First-principles data

formula & symmetry & system & functional & remark & result & experiment \\
\hline
SnHfS$_{2}$Se$_{2}$ & P3m1 & - & optB88-vdW & - & reciprocal of the direction-averaged inverse hole effective mass 0.324 m_e & - \\
BPO4 & I222 & +3% uniaxial strain along [100], other dimensions held & DFT (LDA) & doubtful & reciprocal of the direction-averaged inverse hole effective mass 3.443 m_e & - \\
willemite-II Si$_{3}$N$_{4}$ & - & +2.4% axial strain in the [001] direction & GFN1-xTB (tight binding) & doubtful & reciprocal of the direction-averaged inverse hole effective mass 2.437 m_e & - \\
SnO & Cmc2$_{1}$ & at a pressure of 6 GPa & DFT (LDA) & doubtful & reciprocal of the direction-averaged inverse hole effective mass 0.840 m_e & - \\
SnGePCl & - & sheet, +0.75% biaxial strain in its plane & DFT-PBE & doubtful & reciprocal of the direction-averaged inverse hole effective mass 0.485 m_e & - \\
MgZn3Te4 & Pmm2 & - & LAK & - & reciprocal of the direction-averaged inverse hole effective mass 0.288 m_e & - \\
SnGeO$_{3}$ & C2/c & - & DFT-PBE & - & reciprocal of the direction-averaged inverse hole effective mass 1.268 m_e & - \\
AuLiO & Fddd & - & PBE+D3(BJ) & - & reciprocal of the direction-averaged inverse hole effective mass 0.215 m_e & - \\
In$_{3}$P$_{2}$As & Imm2 & - & PBE+D3(BJ) & - & reciprocal of the direction-averaged inverse hole effective mass 0.072 m_e & - \\
GaN & - & - & r2SCAN+D3(BJ)-ATM & - & reciprocal of the direction-averaged inverse hole effective mass 0.439 m_e & hole mass 0.6 m_e (300 K) \\
InAl2GaPAs3 & Pm & +1.5% biaxial strain in the (001) plane & DFT-PBEsol & - & reciprocal of the direction-averaged inverse hole effective mass 0.150 m_e; strain energy 4.123 meV/atom & - \\
InAlO$_{3}$ & R3c & - & DFT-PBEsol & - & reciprocal of the direction-averaged inverse hole effective mass 2.707 m_e & - \\
PbSrRb$_{2}$Br$_{6}$ & P2$_{1}$/c & - & DFT-PBE & - & reciprocal of the direction-averaged inverse hole effective mass 0.509 m_e & - \\
InP$_{2}$N$_{3}$ & Cm & - & DFT-PBEsol & - & reciprocal of the direction-averaged inverse hole effective mass 0.606 m_e & - \\
GaInSSe & P$\bar{6}$m2 & - & PBE+D3 & - & reciprocal of the direction-averaged inverse hole effective mass 0.256 m_e & - \\
Zr$_{3}$Sr$_{2}$BaO$_{9}$ & P4/mmm & - & DFT-r2SCAN & - & reciprocal of the direction-averaged inverse hole effective mass 1.343 m_e & - \\
TeMoO$_{6}$ & P4/mbm & at a pressure of 10 GPa & DFT-r2SCAN & doubtful & reciprocal of the direction-averaged inverse hole effective mass 1.710 m_e & - \\
InScO$_{3}$ & R32 & - & DFT-PBEsol & doubtful & reciprocal of the direction-averaged inverse hole effective mass 1.375 m_e & - \\
HgCl & I4/mmm & - & DFT (LDA) & - & reciprocal of the direction-averaged inverse hole effective mass 0.726 m_e; isotropic shear modulus μ (Hill approximation) 8.91 GPa; Young's modulus (Voigt–Reuss–Hill average) 24.47 GPa; C$_{11}$ 30.87 GPa; C$_{12}$ 28.56 GPa & shear modulus 6.87 GPa (tetragonal, single crystal, 298 K, isotropic Hill average from single-crystal elastic constants, ultrasonic pulse), C11 18.9 GPa (calomel, single crystal, 293 K), C12 17.1 GPa (Brillouin scattering) \\
Al$_{3}$B$_{4}$N$_{7}$ & Cm & at a pressure of 8 GPa & rVV10 & doubtful: the cell isn't fully relaxed & reciprocal of the direction-averaged inverse hole effective mass 1.141 m_e & - \\
ZnHgMg$_{2}$S$_{4}$ & Cm & - & DFT-PBEsol & - & reciprocal of the direction-averaged inverse hole effective mass 0.757 m_e & - \\
Ti$_{2}$ZrPb$_{3}$O$_{9}$ & P4/mmm & - & DFT (LDA) & - & reciprocal of the direction-averaged inverse hole effective mass 0.407 m_e & - \\
ZrGeSiO6 & P2 & at 5 GPa & DFT-PBE & doubtful & reciprocal of the direction-averaged inverse hole effective mass 2.696 m_e & - \\
Hf$_{2}$PbSrSe$_{6}$ & Amm2 & - & DFT-PBE & - & reciprocal of the direction-averaged inverse hole effective mass 0.262 m_e & - \\
hexagonal BN & - & -1.5% axial strain in the [1$\bar{1}$00] direction & GFN1-xTB (tight binding) & doubtful & reciprocal of the direction-averaged inverse hole effective mass 1.239 m_e & - \\
BaCs$_{4}$Br$_{6}$ & R$\bar{3}$c & +3.6% axial strain in the [11$\bar{2}$0] direction & DFT-PBEsol & doubtful & reciprocal of the direction-averaged inverse hole effective mass 1.545 m_e & - \\
HgCaMg$_{2}$O$_{4}$ & R3m & at a pressure of 5 GPa & PBE+D3(BJ) & doubtful & reciprocal of the direction-averaged inverse hole effective mass 1.517 m_e & - \\
Bi$_{2}$LiKO$_{6}$ & R3 & keeping the KLiNb$_{2}$O$_{6}$ lattice & DFT-PBE & doubtful & reciprocal of the direction-averaged inverse hole effective mass 2.432 m_e & - \\
Ga$_{2}$InAl$_{5}$Sb$_{2}$As$_{6}$ & Pm & +2% axial strain in the [010] direction & DFT-PBE & - & reciprocal of the direction-averaged inverse hole effective mass 0.310 m_e & - \\
NbTaNa$_{2}$O$_{6}$ & R3 & - & AM05 & doubtful & reciprocal of the direction-averaged inverse hole effective mass 2.496 m_e & - \\
cubic PbKCl$_{3}$ & - & - & DFT (LDA) & - & reciprocal of the direction-averaged inverse hole effective mass 0.181 m_e; isotropic shear modulus μ (Hill approximation) 9.14 GPa; Young's modulus (Voigt–Reuss–Hill average) 24.78 GPa; C$_{11}$ 70.24 GPa; C$_{12}$ 7.64 GPa & - \\
AlGa3N4 & P3m1 & -1.5% uniaxial strain along [11-20] & DFT-PBE & - & reciprocal of the direction-averaged inverse hole effective mass 0.526 m_e & - \\